Simulation summary

At the r2SCAN+U level, the magnesium vanadium oxide MgV₃O₉ in C2/c, #15 shows a bulk elastic modulus of 28 GPa.
At the r²SCAN level, BeP2 in C2/c shows an a-axis lattice thermal conductivity at 300 K (r2SCAN, phonon BTE) of 90.86 W/m·K, a r2SCAN lattice thermal conductivity κL in the b direction at 300 K from the phonon Boltzmann equation of 89.13 W/m·K, a c-axis lattice thermal conductivity at 300 K from the Boltzmann transport equation with r2SCAN of 78.87 W/m·K, a thermal-conductivity-weighted median phonon mean free path at 300 K from r2SCAN BTE calculations of 375.2 nm, a κL (avg., isotopically pure, 300 K, r2SCAN-BTE) of 85.54 W/m·K and a four-phonon contribution to the total scattering rate of heat-carrying phonons at 300 K (BTE, r2SCAN) of 4.8 %.
According to r²SCAN, LuCuAsO in P4/nmm has a net magnetic moment μ of 0.0 Bohr magnetons per atom.
According to Boltzmann equation in r2SCAN, Sr5Bi2O2 in C2/m (temperature: 300) has a direction-averaged lattice contribution to the thermal conductivity at 300 K from Boltzmann transport theory at the r2SCAN level of 1.16 W/m·K, a κ_lat along the lowest-conductivity axis (T = 300 K, r²SCAN) of 1.02 W/m·K, a κph anisotropy ratio (max/min, 300 K, r2SCAN-BTE) of 1.22, an average relative linewidth ⟨Γ/ω⟩ at 300 K from the r2SCAN phonon Boltzmann equation of 5.71 % and a coherence fraction κC/(κP + κC) at 300 K from r2SCAN BTE calculations of 15.27 %.
At the r2SCAN+rVV10 level, Sc₃As₂S in Immm, #71 shows a ρ_calc of 4.52 g/cm^3, an energy relative to the most stable decomposition products of -5 meV per atom, a cohesive energy of 5.46 eV per atom and a DOS(EF) of 0.28 per eV per atom.
At the r2SCAN+rVV10 level, the (111) surface of Cs2HgTe in Fm-3m shows an E_surf of 0.2 J/m².
According to r2SCAN, from the optical spectrum, the hafnium niobium carbide HfNb₅C₆ in C2/m, #12 has an intraband plasma energy ħω_p of 5.93 eV.
According to r2SCAN, for the best-conducting or the mean polarisation, TiCu3 in Pmmn (remark: above a zero of ε1 at 2.24 eV that is too damped to count) has an energy of the first plasmon for the polarisation of highest conductivity or averaged over polarisations of 6.40 eV.
According to r²SCAN, the hafnium zirconium oxide Hf₂ZrO in Cc, #9 has a bulk elastic modulus of 152 GPa.
According to r²SCAN, the sodium scandium sulfide NaSc₂S₃ in C2/m, #12 has a ρ_calc of 3.09 g/cm^3, an energy relative to the most stable decomposition products of 16 meV per atom, a cohesive energy of 5.03 eV per atom and a DOS(EF) of 0.41 per eV per atom.
At the r2SCAN+DMFT at 600 K with a fixed double counting level, the titanium manganese boride Ti₂MnB₂ in P4/mbm, #127 shows a DMFT-calculated visible light transmission (VLT) through a 10 nm metal layer of 16 %, a PM-phase bandgap Eg in the DMFT calculation of optical spectra of 0.0 eV, a conductivity spectral weight from 0 to 0.5 eV in DMFT, normalised to its band-theory value of 94 %, an α(5000 nm) from DMFT of 27.0 per μm, a DMFT-calculated reflectivity R at λ = 5000 nm of 83 % and a share of incident solar energy absorbed by a flat surface in DMFT of 43.9 %.
At the r2SCAN+rVV10 level, orthorhombic In₂Ba₂O₅ shows a net magnetic moment μ of 0.0 Bohr magnetons per atom.
At the r²SCAN level, a (101̄1)-oriented surface of praseodymium aluminum silicide PrAl₂Si₂ in P3̄m1, #164 shows an E_surf of 0.8 J/m².
According to HSE06, without spin-orbit coupling, Ca3AlN3 in P21/c has a calculated photodiode Eg of 3.64 eV.
According to HSE, PbBaTeO₆ in P312, #149 has a net magnetic moment μ of 0.0 Bohr magnetons per atom.
When AgCrSe2 (R3m) is measured, the smallest direct gap is 0.84 eV (film, 100 nm, optical absorption edge). At the HSE level, the silver chromium selenide AgCrSe₂ in R3m, #160 shows a calculated min. direct gap of 1.93 eV.
According to Boltzmann equation in r2SCAN, ordered Sc₃.₅In₁.₅N in Cmmm, #65 has a coherence fraction κC/(κP + κC) at 300 K from r2SCAN BTE calculations of 2.36 % and an average relative linewidth ⟨Γ/ω⟩ at 300 K from the r2SCAN phonon Boltzmann equation of 0.73 %.
According to r²SCAN, Mg₃Fe₃P₄O₁₆ in P1, #1 has a ρ_calc of 3.19 g/cm^3, an energy relative to the most stable decomposition products of 24 meV per atom and a cohesive energy of 5.41 eV per atom.
In experiments on AgGaTe2 (I-42d), the band gap is 1.32 eV (chalcopyrite, 300 K). According to HSE, AgGaTe2 in I-42d has a calculated min. direct gap of 1.23 eV.
According to r2SCAN+U, the copper magnesium oxide Cu₂MgO₃ in Cmmm, #65 has a ρ_calc of 5.32 g/cm^3 and an energy relative to the most stable decomposition products of 251 meV per atom.
According to HSE, the lanthanum gallium phosphide La₂GaP in Cmcm, #63 has a ρ_calc of 5.51 g/cm^3 and an energy relative to the most stable decomposition products of 10 meV per atom.
According to r²SCAN, PdGe2 in Pnnm has a calculated VBM–CBM gap of 0.0 eV.
According to r²SCAN, the Rh-Pt compound Rh₂Pt₅ in C2/m, #12 has a ρ_calc of 18.73 g/cm^3, an energy relative to the most stable decomposition products of 4 meV per atom, a cohesive energy of 5.63 eV per atom and a DOS(EF) of 1.24 per eV per atom.
According to r²SCAN, the nickel tin arsenide Ni₄SnAs₃ in P6̄m2, #187 has a formation energy of -0.3 eV per atom.